Sr-Pd compound SrPd (space group Pm-3m, #221)
functional: DFT (r2SCAN)
net magnetization: 0.00 μB/atom

cubic tricobalt tetraselenide, gap: own, wavelength: 365, period: 100, width: 30, height: 150
functional: r2SCAN+rVV10, with independent particles
n_film(365 nm): 2.68
imaginary part of the film's refractive index at 365 nm: 2.04

Ba5Bi2O2 (space group Ima2), (310) surface
functional: r2SCAN+rVV10
E_surf: 0.60 J/m²

titanium bismuth hydride TiBi2H (space group R3m, #160)
functional: DFT (r2SCAN)
crystal density: 9.16 g/cm^3
energy relative to competing phases: 82 meV per atom
E_coh per atom: 3.08 eV per atom
DOS at the Fermi level: 0.46 per eV per atom

lithium yttrium indium germanide Li2Y4InGe4 (space group C2/m, #12), (311) slab
functional: DFT (r2SCAN)
E_surf: 1.03 J/m²

B2 terbium bismuthide
functional: r2SCAN+rVV10
remark: 4f moments left out; the magnetic order is undecided
site magnetic moment (max.): 0.06 μB
volume magnetization μ_0M: 0.02 T
absolute spin polarisation at the Fermi level: 29 %
energy of the lowest non-ferromagnetic order relative to the ferromagnetic state: 1 meV per magnetic atom
measured: TbBi (Fm-3m): ordered moment = 7.9 μB (for Tb, 4.2 K)

Zr-Be-Hg compound Zr2Be2Hg (space group Cmmm, #65), spin-orbit: if heavy
functional: the Boltzmann equation for a metal (on r2SCAN's electron-phonon coupling, with PBEsol's spin-orbit correction)
ρ_ph(300 K) from r2SCAN with any SOC correction: 34.65 μΩ cm
phonon-limited resistivity along the most conductive direction at 300 K: 32.14 μΩ cm
ratio of the resistivity along the least conductive direction to that along the most conductive: 1.22
conduction-electron mean free path at 300 K calculated with r2SCAN plus any correction for spin-orbit interaction: 6.3 nm
Drude momentum relaxation time of electrons at 300 K in r2SCAN, with any spin-orbit coupling correction included: 12.7 fs
electrical resistivity of a square nanowire 8 nm wide at 300 K (r2SCAN, with any SOC correction): 46.9 μΩ cm

In2GeTe (space group I-42d, #122), gap: own, wavelength: 589, thickness: 500
functional: DFT (r2SCAN)
computed blueshift of the optical absorption onset from the electronic band gap: 0.08 eV
computed Kane parameter E_p for the transition across the lowest direct bandgap: 9.68 eV
real part of the complex refractive index at 589 nm: 4.57
birefringence value (Δn) at λ = 589 nm: 0.079

calcium indium niobium oxide Ca10InNb5O24 (space group P1, #1)
functional: hybrid DFT (HSE06)
computed E_g: 4.65 eV

Li2HgGeO4 (space group I-42m)
functional: DFT (r2SCAN)
remark: without LO-TO splitting
highest Γ-point phonon frequency: 732 cm⁻¹

MnTiO3 (space group R3c)
functional: r2SCAN+U
remark: without LO-TO splitting
highest Γ-point phonon frequency: 773 cm⁻¹
measured: MnTiO3 (ilmenite, R-3): highest zone-centre phonon = 684 cm⁻¹ (ceramic, 300 K, Raman spectroscopy)

Y6RuO12 (space group R-3)
functional: DFT (r2SCAN)
phonon mean-free-path at a normalised accumulated thermal conductivity of 0.5 at 300 K (Peierls–Boltzmann equation, r²SCAN): 27.9 nm
4-phonon to total scattering rate ratio for heat-carrying modes (phonon BTE, r2SCAN, 300 K): 11.0 %

platinum telluride Pt2Te3 (space group R-3m, #166)
functional: rev-vdW-DF2
crystal density: 10.61 g/cm^3
energy relative to competing phases: -2 meV per atom
DOS at the Fermi level: 0.29 per eV per atom

lanthanum bismuth telluride La2BiTe5 (space group Amm2, #38)
functional: r2SCAN+rVV10
computed E_g: 0.00 eV

Cu2GaAlSe2S2 (space group C2, #5)
functional: DFT (r2SCAN)
IR intensity of the strongest mode: 438 km/mol per formula unit
summed intensity of all IR-active modes per unit volume: 12.41 km/mol per Å³
fraction of the total IR intensity in the strongest line: 22 %
highest zone-centre vibrational wavenumber excluding the longitudinal-optical (LO) shift: 417 cm⁻¹

La2CdN (space group Cmcm)
functional: DFT (r2SCAN)
crystal density: 6.96 g/cm^3
energy relative to competing phases: 23 meV per atom
E_coh per atom: 4.37 eV per atom
DOS at the Fermi level: 0.53 per eV per atom

Sr3Fe3SbSi2O14 (space group P321)
functional: PBEsol+DMFT at 600 K with no U on the anions
photon energy at which an insulator's DMFT absorption coefficient reaches 5 μm⁻¹: 4.4 eV
DMFT absorption coefficient at 633 nm: 0.0 per μm
DMFT reflectance at 633 nm: 9 %
energy gap of the paramagnetic state in the DFT+DMFT calculation of optical properties: 2.8 eV
solar absorptance α_s of a 200 nm thick film (DMFT): 1.4 %

Sr-Ag-Bi compound SrAg2Bi2 (space group P4/nmm, #129)
functional: DFT (r2SCAN)
rms electron velocity at the Fermi level: 8.61 10⁵ m/s
Drude plasma frequency for E ∥ a: 4.97 eV
ħω_p,b: 4.97 eV
intraband plasma frequency for c-axis polarisation: 1.56 eV

bismuth magnesium titanate (space group R3, #146), temperature: 300
functional: hybrid DFT (HSE06)
lattice thermal conductivity (LTC) along the highest-LTC direction, HSE06-BTE, 300 K: 2.38 W/(m K)
average isotopically pure lattice thermal conductivity at 300 K (BTE, HSE06): 2.33 W/(m K)
relative contribution of four-phonon processes to the scattering of heat-carrying modes at 300 K, from the Boltzmann transport equation with HSE06: 20.3 %
phonon MFP at 50% of cumulative κ_L at 300 K from the HSE06 Boltzmann transport equation: 25.9 nm
lattice contribution to the a-axis thermal conductivity at 300 K (HSE06 + BTE): 2.38 W/(m K)
HSE06 phonon thermal conductivity in the b direction at 300 K from Boltzmann transport theory: 2.38 W/(m K)

Sr-Au-Sn compound Sr3Au4Sn4 (space group Immm, #71)
functional: DFT (r2SCAN)
mean atomic volume: 25.7 A^3/atom

potassium silver iodide K5AgI4 (space group I4/mmm, #139)
functional: r2SCAN+rVV10
formation enthalpy: -1.29 eV per atom

K3BP2 (space group C2/c), (11-1) surface
functional: DFT (r2SCAN)
E_surf: 0.25 J/m²

lanthanum zinc oxide La3ZnO (space group Pm-3m, #221), (221) slab
functional: r2SCAN+rVV10
E_surf: 1.11 J/m²

lanthanum bismuth oxide La3BiO6 (space group C2/m, #12)
functional: DFT (r2SCAN)
G-modulus: 39 GPa
Young's modulus of elasticity: 104 GPa

yttrium silver fluoride YAgF4 (space group P4/mmm, #123), (100) slab
functional: DFT (r2SCAN)
E_surf: 0.51 J/m²

lithium manganese iron oxide LiMnFeO4 (space group Imma, #74)
functional: hybrid DFT (HSE06)
computed E_g: 2.27 eV

lanthanum nickel phosphide LaNi2P2 (space group P4/nmm, #129)
functional: DFT (r2SCAN)
mean atomic volume: 15.4 A^3/atom
measured: LaNi2P2 (I4/mmm): volume = 15.47 Å³/atom (diffraction)

Li3Ni4Ge2 (space group P-3m1)
functional: DFT (r2SCAN)
remark: the magnetic order is undecided
net magnetization: 0.05 μB/atom

silver cadmium fluoride AgCdF3 (space group Pnma, #62)
functional: r2SCAN+rVV10
G-modulus: 15 GPa
Young's modulus of elasticity: 43 GPa

ordered Mg0.75Hg0.25Se (space group P-43m, #215)
functional: DFT (r2SCAN)
electronic part of the relative permittivity at the r²SCAN level: 5.33

Cu2HgSiS4 (space group I-42m, #121), temperature: 600, bands: hse06, carriers: holes, doping: 19
functional: phonons at Γ and the response to a field (r2SCAN)
ε_s (AMSET input): 13.0
effective energy of the polar optical phonons: 19 meV

barium lanthanum gallium oxide BaLaGa3O7 (space group Cmm2, #35)
functional: DFT (r2SCAN)
G-modulus: 45 GPa
Young's modulus of elasticity: 117 GPa